Simulation summary

We ran DFT (PBE) on BeZn$_3$S$_4$ [P3m1] and found that its formation energy is -0.84 eV/atom.

When SnSi$_2$ [I$\bar{4}$m2] (biaxial ε$_∥$ = +1.6%, (110) plane) is calculated with PET-MAD-S 1.6 (machine-learned potential), the volume is 25.1 Å³/atom.

We ran DFT (PBE) on Mg$_2$AsCl [P3m1] and found that its electron effective mass is 0.19 m_e.

When B$_3$P$_2$N [Cmc2$_1$] is calculated with GLLB-SC (remark: doubtful), the electron effective mass is 0.42 m_e.

We ran MACE-MPA-0+D3(BJ) (machine-learned potential) on BaPbSn$_2$O$_6$ [Pmm2] and found that its bulk modulus is 128 GPa.

We ran PBE+D3(BJ) on Hf$_3$ZrS$_4$Se$_4$ [P3m1] (biaxial ε$_∥$ = +2.4%, (0001) plane) and found that its volume is 23.8 Å³/atom.

We ran LAK on Pb$_2$Sb$_2$O$_5$ [P$\bar{3}$m1] (remark: doubtful: the gap is so narrow that the bands may be inverted) and found that its electron effective mass is 0.42 m_e.

When In$_3$Al$_2$P$_5$ [R3m] is calculated with DFT (PBE), the theoretical smallest direct gap is 1.180 eV. Experiment gives In3Al2P5 (alloy, P63mc) a band gap of 2.23 eV (nanostructure, 300 K, photoluminescence).